DFT results

SnBa5S6 (C2/m) by AM05 (remark: doubtful: it includes the strain energy of another functional's geometry) => formation energy per atom -1.9 eV per atom
HNiOF (R3m), spins parallel by sX-LDA => calculated band gap Eg 5.8 eV
Fe2NiPd (P4/nmm) by r2SCAN meta-GGA (remark: without LO-TO splitting) => highest Γ-point phonon frequency 291 cm-1
RhTi3 (Cmcm) by DFT-LDA => formation energy per atom -0.5 eV per atom
CoRu4V5 (P4/mmm), biaxially strained by -2.25% in the (001) plane, cell otherwise fixed by r2SCAN meta-GGA => avg. NN distance rNN 2.528 angstrom, shortest Co–X distance (X in the first shell) 2.480 angstrom, distance from Co to its farthest first-shell neighbor 2.926 angstrom
Ni7Rh (Fm-3m), (001)-plane biaxial strain: -0.8% by DFT (PBEsol) => volume 11 Å3/atom
Sc4Se3Te3 (R-3m), (0001)-plane biaxial strain: -1.5% by r2SCAN+D3(BJ) => volume 26 Å3/atom
cotunnite HfO2 (Pnma), (001)-plane biaxial strain: +3% by DFT (PBEsol) => volume 10 Å3/atom [measured: unstrained HfO2 (P21/c): volume 11.53 Å³/atom (diffraction)]
AlPt2Pd2 (I4/mmm) by WC+SOC => density of states N(E) averaged over approximately EF ± 0.2 eV 0.796 states/eV per atom
C3H5N9 (P-1), (001)-plane biaxial strain: +1% by HSE06+D3 => volume 10 Å3/atom [measured: unstrained C3H5N9 (P-1): volume 9.92 Å³/atom (150 K, diffraction)]
Pb4SSe2Te (Imma), ordering with Imma symmetry, 46% of pairs unlike by WC (remark: doubtful: it includes the strain energy of another functional's geometry) => formation energy per atom -0.5 eV per atom
ZnAg4Sr (P-6m2), (0001)-plane biaxial strain: +3% by r2SCAN meta-GGA => volume 22 Å3/atom
Zn4Zr3Si2 (P-62m) by r2SCAN meta-GGA => c33 185.0 GPa, c44 102.5 GPa, Voigt-Reuss-Hill Poisson ratio ν_VRH 0.332, longitudinal sound speed in the polycrystalline material 5.346 km s⁻¹, aggregate shear-wave velocity VS 2.679 km s⁻¹, Debye temperature (elastic) 351.7 K
Ba2In7Sn (P-4m2), -1% uniaxial strain along [110] by BLYP (remark: doubtful) => density of states N(E) averaged over approximately EF ± 0.2 eV 0.290 states/eV per atom
Zr3AlC (Pm-3m), -1% biaxial strain in the (001) plane by LAK => calculated band gap Eg 0.0 eV
Ir3MoSc4 (I4/mmm) by HSE06 hybrid DFT => calculated band gap Eg 0.0 eV
Pb7Sc3 (Cmmm), in the unit cell of Gd3Pb7 by r2SCAN meta-GGA => calculated band gap Eg 0.0 eV
InPtU (P-62m), (10-10)-plane biaxial strain: +4.5% by DFT (PBEsol) => magnetization M 0.8 μ_B/atom [measured: unstrained InPtU (Fe2P type, P-62m): saturation moment per atom 0.0833 μB (polycrystal, 4.2 K, spontaneous moment)]
4Hb-TaS2, (0001)-plane biaxial strain: +0.5% by rev-vdW-DF2 => calculated band gap Eg 0.0 eV
Sc2BiLaO6 (Pmn2_1), in the unit cell of LaBiIn2O6 by HSE06 hybrid DFT => calculated band gap Eg 4.3 eV
Zn3Cd2S3Se2 (R-3m) by DFT (PBEsol) => calculated band gap Eg 0.0 eV
BiSrCs (P4/nmm) by PBEsol+D3(BJ) => calculated smallest direct gap 0.921 eV
Br (Cmce), at 4 GPa by DFT-LDA => calculated smallest direct gap 1.338 eV
Ga4AlP2As3 (Imm2), +2.4% biaxial strain in the (010) plane by r2SCAN+rVV10 => directional harmonic mean hole mass ⟨1/mh*⟩⁻¹ 0.188 m0, median photon energy of the optical transitions 4.520 eV, E_strain 13.16 meV atom⁻¹, average in-plane stress (tensile positive) 3.984 GPa